PBE run on Co₃Fe [Pm3̄m] finished: lattice constant a = 3.543 Å, density = 8.686 g/cm³, mean distance to the nearest neighbour = 2.505 Å
PBE+U run on SbFeO₂F₂ [C2/c] finished: volume = 14 Å³ per atom [measured: volume = 13.15 Å³/atom (293 K, diffraction)]
HSE06 run on α-GeTe [R3m], -2.4% biaxial strain in the (10-10) plane (remark: doubtful: the step to a band edge, which was taken from another method's bands, may not hold here) finished: calculated band gap = 0.3 eV [measured: unstrained GeTe (R3m): optical gap = 0.8 eV (crystalline, approximate absorption edge, probably Burstein-shifted above the true gap)]
PBE run on InGaPAs [P3m1], +1% biaxial strain in the (11-20) plane finished: calculated band gap = 0.2 eV
LAK run on TlGa3AlP5 [R3m] (remark: doubtful: it includes the strain energy of another functional's geometry) finished: energy of formation = -0.4 eV per atom
PBE+rVV10L run on CoZnPt₂O₄ [P2/m] (remark: doubtful: the average over energy may be far from the value at the Fermi level itself, and can even change the other way) finished: density of states within about 0.2 eV of the Fermi level = 0.591 states/eV per atom
PBE run on Cr3Si-type PtNb₃, uniaxial [110] strain of +1% finished: calculated band gap = 0.0 eV [measured: unstrained PtNb3 (A15, Pm-3n): band gap = 0 eV (a metal, no gap)]
PBEsol+D3(BJ)-ATM run on GeSiC₂ [P6̄m2], uniaxial [0001] strain of +1% (remark: without LO-TO splitting) finished: top optical phonon = 937 cm⁻¹
r²SCAN+D3(BJ)-ATM run on Sn3Ge3As8 [R-3m], at 0.5 GPa finished: calculated band gap = 0.0 eV
r2SCAN run on Fe₄OF₇ [Pc] finished: net moment = 0.0 μB per atom
LDA run on ZnB2CSi [Pmn21] finished: volume = 12 Å³ per atom
PBEsol run on GeSi₃O₈ [Pmmm] finished: lattice constant a = 2.734 Å, lattice constant b = 6.004 Å, lattice constant c = 6.033 Å, density = 4.778 g/cm³, mean distance to the nearest neighbour = 1.787 Å, shortest distance from O to its first shell of neighbours = 1.770 Å